{"compound": "alpha-beryllium sulfate", "system": "-1% biaxial strain parallel to (001)", "experimental value": "unstrained BeSO4 (I-4): volume = 11.59 Å³/atom (diffraction)", "method": "DFT-PBEsol", "volume per atom [Å3/atom]": 11.7}
{"compound": "ThCr2Si2-type Pd2BaAs2", "method": "MACE-MPA-0 (machine-learned potential)", "volume per atom [Å3/atom]": 21.7}
{"compound": "trigonal tungsten tantalum nitride (WTaN2)", "space_group": "P3m1, #156", "method": "DFT-PBEsol", "volume per atom [Å3/atom]": 12.2}
{"compound": "KBa3", "space_group": "Fm-3m", "method": "PET-OMAD-S (machine-learned potential)", "volume per atom [Å3/atom]": 61.3}